Calculated properties

At the r2SCAN level, HgHfO₃ [R-3c, No. 167] shows a m_e* of 0.38 m_e. According to BEEF-vdW, BaSrLa₂Au₄Sn₄ [C2/m, No. 12] has a calculated E_gap of 0.00 eV. At the PET-OMAD-S (machine-learned potential) level, WAlO₄ [C2/m, No. 12] shows a volume per atom of 9.9 Å^3/atom. Measurements on it find a volume of 9.78 Å³/atom (diffraction). According to HSE06, chalcopyrite ZnSiAs2 [I-42d] (at 3 GPa) has a calculated E_g (direct) of 1.746 eV. Measurements on ZnSiAs2 (chalcopyrite, I-42d) at ambient pressure find a smallest direct gap of 2.12 eV (300 K, A transition, pseudodirect material). According to PBEsol, antifluorite disodium sulfide has a volume per atom of 22.8 Å^3/atom. In experiments on Na2S (Fm-3m), the volume is 23.39 Å³/atom (diffraction). At the PBEsol level, CuPt-ordered InAlP₂ [R3m, No. 160] (biaxial ε_∥ = -2%, (0001) plane) (remark: without LO-TO splitting) shows an ω_max(Γ) of 424 1/cm. At the HSE06 level, NaHS [P21/m] shows a frequency of the lowest Γ-point optical mode (negative values denote imaginary frequencies) of 81.29 1/cm. At the HSE06+BSE level, beta-TaNO shows an index of refraction at 589 nm (excitons included) of 2.951. At the vdW-DF-C09 level, Hg₂Zn₃SSe₄ [R3m, No. 160] shows a formation energy from the elements of -0.48 eV atom⁻¹. According to PET-OMat-S (machine-learned potential), Sr₄MgZnAl₂In₄ [P1, No. 1] has a volume per atom of 28.5 Å^3/atom. At the PBEsol level, Mg₂Zn₄SeTe₅ [P3m1, No. 156] shows an elastic stiffness constant C13 of 28.74 GPa, an elastic stiffness constant C33 of 86.06 GPa, an elastic stiffness constant C44 of 13.37 GPa, a VRH Poisson's ratio of 0.328, a polycrystalline longitudinal sound velocity of 3.739 km s⁻¹ and an isotropic aggregate V_S of 1.891 km s⁻¹. At the PBEsol level, Cd2Zn6S5Se3 [P3m1] shows a formation energy from the elements of -0.70 eV atom⁻¹. According to MACE-MPA-0 (machine-learned potential), RuNi₄Al₅ [P4/mmm, No. 123] has a formation energy from the elements of -0.67 eV atom⁻¹. According to optB88-vdW, Rb₂InBiI₆ [R3, No. 146] (at 4 gigapascals) has a calculated E_g (direct) of 1.436 eV. At the r2SCAN level, HfTi3C4 [Pm-3m] shows a formation energy from the elements of -1.02 eV atom⁻¹. At the LDA level, Rb₃NaI₄ [Cmmm, No. 65] shows a calculated E_g (direct) of 3.298 eV. According to HSE06, Nb3Si5As [C2] has a N(E) within ~0.2 eV of E_F of 0.212 states/eV per atom, a G_H of 152.7 GPa, an E_Hill of 359.8 GPa, a VRH Poisson's ratio of 0.178, a polycrystalline longitudinal sound velocity of 7.918 km s⁻¹ and an isotropic aggregate V_S of 4.954 km s⁻¹. At the r2SCAN level, ZnIr₂Te₄ [Fd-3m, No. 227] shows a ρ of 8.958 g cm⁻³, an average nearest-neighbor distance of 2.671 Å, an a-axis lattice constant of 11.25 Å and an average Te-site bond length (4 nearest neighbors) of 2.676 Å. According to r2SCAN, Pd₂B [Pnnm, No. 58] (biaxial ε_∥ = -1.2%, (100) plane) has a volume per atom of 12.6 Å^3/atom. Experimentally, unstrained Pd2B (Pnnm) has a volume of 12.47 Å³/atom (diffraction). According to HSE06, AlGaAsSb [Cc] has a ρ of 4.707 g cm⁻³, an average nearest-neighbor distance of 2.519 Å, an a-axis lattice constant of 8.375 Å, a lattice parameter b of 8.375 Å, a unit cell dimension c of 7.233 Å and an interaxial angle β in the conventional cell of 125.3 °. At the SCAN level, Cs₂Ca₂AsSb [P4mm, No. 99] (remark: doubtful: it includes the strain energy of another functional's geometry) shows a formation energy from the elements of -0.97 eV atom⁻¹. According to PBEsol, CuAgCl₂ [P-4m2, No. 115] has a frequency of the lowest Γ-point optical mode (negative values denote imaginary frequencies) of 28.03 1/cm. At the PBEsol level, CuNiSn₄ [P4/mmm, No. 123] shows a bulk modulus K of 84 GPa. According to HISS, KClF₆ [R-3, No. 148] has a calculated E_g (direct) of 4.946 eV.